{"formula": "ordered Mg0.5Hg0.5S", "sg": "Cm, #8", "xc": "r²SCAN", "enthalpy of formation [eV/atom]": -0.92}
{"formula": "Nb4Mo3Ni2", "sg": "P-3m1, #164", "case": "-1.5% uniaxial strain along [1-100]", "xc": "SevenNet-l3i5 (machine-learned potential)", "atomic volume [Å^3/atom]": 15.9}
{"formula": "BaPbMo2O8", "sg": "I-4", "xc": "MACE-MPA-0 (machine-learned potential)", "remark": "without LO-TO splitting", "ω_max(Γ) [cm^-1]": 833}
{"formula": "LaTiNO2", "sg": "Pmma, #51", "xc": "HSE06", "calculated electronic band gap [eV]": 1.81}
{"formula": "BaSbO3", "sg": "C2/m, #12", "xc": "HSE06", "enthalpy of formation [eV/atom]": -2.08}
{"formula": "Mg2MnSe3", "sg": "Imm2", "xc": "GGA-PBEsol", "net spin moment [Bohr magnetons per atom]": 0.83}
{"formula": "ordered Ag2In0.5Ga0.5BS4", "sg": "C2, #5", "xc": "LDA", "remark": "doubtful: it includes the strain energy of another functional's geometry", "enthalpy of formation [eV/atom]": -0.42}
{"formula": "Ba3SiF2", "sg": "Immm, #71", "xc": "r²SCAN", "D(E) averaged from about 0.2 eV below to about 0.2 eV above EF [states/eV per atom]": 0.274}
{"formula": "KHg4Bi3", "sg": "P4/mmm, #123", "case": "-1.5% biaxial strain in the (001) plane", "xc": "HSE06", "calculated electronic band gap [eV]": 0.00}
{"formula": "ordered Na0.8Li0.2I", "sg": "R-3m, #166", "xc": "r²SCAN", "CBM effective mass [mₑ]": 0.29}
{"formula": "Sr3AsClBr2", "sg": "P4/mmm, #123", "xc": "GGA-PBEsol", "enthalpy of formation [eV/atom]": -1.97}
{"formula": "Au2Ni2SnBi", "sg": "Cmcm, #63", "xc": "GGA-PBEsol", "enthalpy of formation [eV/atom]": -0.06}
{"formula": "Ta7V", "sg": "Pmmm, #47", "xc": "GGA-PBEsol", "D(E) averaged from about 0.2 eV below to about 0.2 eV above EF [states/eV per atom]": 1.404}
{"formula": "ordered CrTa0.5Nb0.5C2", "sg": "P2/m, #10", "xc": "PBEsol+SOC", "net spin moment [Bohr magnetons per atom]": 0.44}
{"formula": "Si7GeSn6", "sg": "Imm2, #44", "case": "at 4 GPa", "xc": "GAM", "calculated electronic band gap [eV]": 0.00}
{"formula": "BeZn2Se2Te", "sg": "P3m1", "xc": "GGA-PBEsol", "CBM effective mass [mₑ]": 0.12}
{"formula": "RuCuF6", "sg": "P-31c, #163", "xc": "SevenNet-0 (machine-learned potential)", "enthalpy of formation [eV/atom]": -1.61}
{"formula": "Co4Ni2Pd3", "sg": "Immm", "case": "on the lattice of Ir4Ni2Pd3", "xc": "GGA-PBEsol", "D(E) averaged from about 0.2 eV below to about 0.2 eV above EF [states/eV per atom]": 1.001, "spin polarization P close to the Fermi level [%]": -68.76, "largest atomic spin magnetic moment [Bohr magnetons]": 1.949}
{"formula": "TiW2S2Se4", "sg": "P3m1, #156", "xc": "vdW-DF3-opt1", "atomic volume [Å^3/atom]": 20.3}
{"formula": "Mg3WAu12", "sg": "P4/mmm, #123", "xc": "r²SCAN", "enthalpy of formation [eV/atom]": -0.11}
{"formula": "CrFe2Cu", "sg": "I4/mmm", "xc": "GGA-PBEsol", "remark": "doubtful; without LO-TO splitting", "ω_max(Γ) [cm^-1]": 295}
{"formula": "ReB3", "sg": "R-3m", "case": "-1.5% biaxial strain in the (0001) plane", "xc": "PET-MAD-S 1.6 (machine-learned potential)", "energy relative to the unstrained structure [meV per atom]": 6.291, "average in-plane normal stress (+ tensile, − compressive) [GPa]": -8.045}
{"formula": "Mo2IrAg2Pt3", "sg": "Pmm2, #25", "xc": "GGA-PBEsol", "remark": "without LO-TO splitting", "ω_max(Γ) [cm^-1]": 218}
{"formula": "AsS", "sg": "C2/c, #15", "case": "at 4.5 GPa", "xc": "CHGNet 0.3.0+D3(BJ) (machine-learned potential)", "remark": "doubtful: it relaxed to a cell whose proportions differ from the given one's by over 8%", "atomic volume [Å^3/atom]": 19.2, "observed": "AsS (C2/c) at ambient pressure: volume 25.38 Å³/atom (diffraction)"}